Cu₂HgSiS₄ (space group Pmn2₁)
functional: DD-r2SCANH+SOC
calculated largest eigenvalue gap in the neighborhood of the Fermi level: 1.586 eV
calculated E_LUMO − E_HOMO: 1.586 eV

InGa₇P₆Sb₂ (space group Pm), point defect Te_Sb (next to 3 Ga and 1 In), sublattice concentration 1/4
functional: HSE06
calculated largest eigenvalue gap in the neighborhood of the Fermi level: 1.002 eV
calculated E_LUMO − E_HOMO: 0.000 eV

β-trisilicon tetranitride
functional: HSE06+SOC
calculated largest eigenvalue gap in the neighborhood of the Fermi level: 5.849 eV
calculated E_LUMO − E_HOMO: 5.849 eV
experiment: Si3N4 (amorphous): band gap = 5.0 eV (approximate value)

ScGa3Al2N6 (space group P-4m2), neutral Ga vacancy (site 1 of 2), 48-atom cell
functional: r2SCAN
remark: doubtful: the cell, or its vacuum, may be too small for this result
calculated largest eigenvalue gap in the neighborhood of the Fermi level: 0.479 eV
calculated E_LUMO − E_HOMO: 0.479 eV

SrCaMo₂O₈ (space group I4̄m2), point defect Ta_Mo (site 1 of 2), sublattice concentration 1/8
functional: HSE06
calculated largest eigenvalue gap in the neighborhood of the Fermi level: 4.382 eV
calculated E_LUMO − E_HOMO: 0.859 eV
net magnetic moment of the simulation cell (spin only): 1 μ_B
maximum site-projected spin moment: 0.255 μ_B

Cd₂ZnSSe₂ (space group Pm)
functional: HSE06
calculated largest eigenvalue gap in the neighborhood of the Fermi level: 1.666 eV
calculated E_LUMO − E_HOMO: 1.666 eV

K2NiBr5 (space group I4mm), S substituting for Br (5-fold site), 1 in 20
functional: HSE06
calculated largest eigenvalue gap in the neighborhood of the Fermi level: 1.033 eV
calculated E_LUMO − E_HOMO: 1.033 eV
net magnetic moment of the simulation cell (spin only): 3 μ_B
maximum site-projected spin moment: 1.153 μ_B

ilmenite-type ZnTiO3 (space group R-3), Ir substituting for Ti, 1 in 8
functional: EV93
remark: doubtful
calculated largest eigenvalue gap in the neighborhood of the Fermi level: 1.523 eV
experiment: undoped ZnTiO3 (R-3): band gap = 3.1 eV

ScZn₂BiO₆ (space group R3), point defect Sc_Zn⁰ (site 1 of 2), 40 atoms per supercell
functional: PBEsol
calculated largest eigenvalue gap in the neighborhood of the Fermi level: 2.401 eV
calculated E_LUMO − E_HOMO: 0.000 eV

tellurium(IV) bromide (space group C2/c), point defect Heᵢ⁰, 30 atoms per supercell
functional: HSE06+D3(BJ)
calculated largest eigenvalue gap in the neighborhood of the Fermi level: 2.930 eV
calculated E_LUMO − E_HOMO: 2.930 eV

Mg₃CdZn₃O₇ (space group Cm), point defect Cd_Mg⁰ (site 1 of 3), 28 atoms per supercell
functional: HSE06
calculated largest eigenvalue gap in the neighborhood of the Fermi level: 2.642 eV
calculated E_LUMO − E_HOMO: 2.642 eV

Ca₃Mg₂Cu₂As₄ (space group P3̄m1), point defect Sc_Ca (9-fold site), sublattice concentration 1/9
functional: HSE06
remark: doubtful
calculated largest eigenvalue gap in the neighborhood of the Fermi level: 0.540 eV
net magnetic moment of the simulation cell (spin only): 0.500 μ_B
maximum site-projected spin moment: 0.165 μ_B

GaAlTeSe (space group P3m1), point defect Liᵢ⁰, 48 atoms per supercell
functional: HSE06+D3(BJ)
calculated largest eigenvalue gap in the neighborhood of the Fermi level: 1.177 eV
calculated E_LUMO − E_HOMO: 0.000 eV

HPb₂PF₁₀ (space group P1̄), point defect Ge_Pb, sublattice concentration 1/4
functional: r2SCAN+rVV10
calculated largest eigenvalue gap in the neighborhood of the Fermi level: 5.354 eV
calculated E_LUMO − E_HOMO: 5.354 eV

YScO3 (space group Pnma), Fe substituting for Sc, 25% Fe
functional: HSE06
remark: doubtful: two programs disagree under PBEsol
calculated largest eigenvalue gap in the neighborhood of the Fermi level: 3.710 eV
calculated E_LUMO − E_HOMO: 3.710 eV
net magnetic moment of the simulation cell (spin only): 5 μ_B
maximum site-projected spin moment: 4.168 μ_B
experiment: YScO3 (phase not stated): band gap = 5.8 eV (film, co-sputtered on Ge)

KRhTe2 (space group P-3m1)
functional: HISS
calculated largest eigenvalue gap in the neighborhood of the Fermi level: 1.176 eV
calculated E_LUMO − E_HOMO: 1.176 eV

dilithium peroxide (space group P4₂/mnm), point defect Hᵢ⁰, 32 atoms per supercell
functional: AM05
calculated largest eigenvalue gap in the neighborhood of the Fermi level: 3.216 eV
calculated E_LUMO − E_HOMO: 0.000 eV
experiment: undoped LiO (P63/mmc): optical gap = 3.0 eV (powder, 295 K, UV/Vis diffuse reflectance)

NaCaCrH₆ (space group F4̄3m), point defect Zn_Cr, sublattice concentration 1/4
functional: HISS
calculated largest eigenvalue gap in the neighborhood of the Fermi level: 2.320 eV
calculated E_LUMO − E_HOMO: 0.000 eV
net magnetic moment of the simulation cell (spin only): 10 μ_B
maximum site-projected spin moment: 2.302 μ_B

MgAl2Se4 (space group I-4), neutral Se interstitial, 56-atom cell
functional: HSE06
calculated largest eigenvalue gap in the neighborhood of the Fermi level: 3.190 eV
calculated E_LUMO − E_HOMO: 3.190 eV

monoclinic yttrium sesquioxide, point defect Se_O (site 5 of 5), sublattice concentration 1/18
functional: LDA
calculated largest eigenvalue gap in the neighborhood of the Fermi level: 3.379 eV
calculated E_LUMO − E_HOMO: 3.379 eV
experiment: undoped Y2O3 (cubic, Ia-3): band gap = 5.6 eV

CdSe (space group R3m)
functional: HISS
calculated largest eigenvalue gap in the neighborhood of the Fermi level: 1.933 eV
calculated E_LUMO − E_HOMO: 1.933 eV
experiment: CdSe (hexagonal, P63mc): band gap = 1.8 eV

MnGe₂Cl₆ (space group C2/m), point defect V_Cl⁰ (1-fold site), 27 atoms per supercell
functional: LDA
calculated largest eigenvalue gap in the neighborhood of the Fermi level: 1.521 eV
calculated E_LUMO − E_HOMO: 0.000 eV

LiCl₂ (space group P1̄)
functional: HSE06
calculated largest eigenvalue gap in the neighborhood of the Fermi level: 4.253 eV
calculated E_LUMO − E_HOMO: 4.253 eV

Ca₄N₂ClI (space group R3̄m), point defect As_N, sublattice concentration 1/8
functional: HSE06
calculated largest eigenvalue gap in the neighborhood of the Fermi level: 2.740 eV
calculated E_LUMO − E_HOMO: 2.740 eV

In2GaAl3N6 (space group R3), S substituting for N (site 2 of 4), 1 in 24
functional: HSE06
calculated largest eigenvalue gap in the neighborhood of the Fermi level: 2.489 eV
calculated E_LUMO − E_HOMO: 0.000 eV

Sn₂GeSi₅ (space group P3m1), point defect Si_Ge⁰ (site 2 of 2), 64 atoms per supercell
functional: HISS
calculated largest eigenvalue gap in the neighborhood of the Fermi level: 0.433 eV
calculated E_LUMO − E_HOMO: 0.433 eV

PbSe2 (space group I4/mcm), Mg substituting for Pb, 1 in 8
functional: HSE06
calculated largest eigenvalue gap in the neighborhood of the Fermi level: 0.487 eV
calculated E_LUMO − E_HOMO: 0.487 eV

BaSi₄O₉ (space group P6̄c2), point defect Te_Si (6-fold site), sublattice concentration 1/8
functional: HSE12s
calculated largest eigenvalue gap in the neighborhood of the Fermi level: 4.892 eV
calculated E_LUMO − E_HOMO: 4.892 eV

sinoite (disilicon dinitride oxide), point defect Pd_Si, sublattice concentration 1/24
functional: r2SCAN
remark: doubtful: the cell isn't fully relaxed
calculated largest eigenvalue gap in the neighborhood of the Fermi level: 3.498 eV
calculated E_LUMO − E_HOMO: 0.515 eV

Ga₃NP₂ (space group Imm2)
functional: HSE06
calculated largest eigenvalue gap in the neighborhood of the Fermi level: 1.163 eV
calculated E_LUMO − E_HOMO: 1.163 eV

Ca₂Au₄SO₇ (space group C2), pair in the far arrangement
functional: HISS
calculated largest eigenvalue gap in the neighborhood of the Fermi level: 3.637 eV
calculated E_LUMO − E_HOMO: 3.637 eV

K₂B₂Se₇ (space group P1̄), point defect V_Se⁰ (site 3 of 4), 44 atoms per supercell
functional: HISS
calculated largest eigenvalue gap in the neighborhood of the Fermi level: 3.165 eV
calculated E_LUMO − E_HOMO: 3.165 eV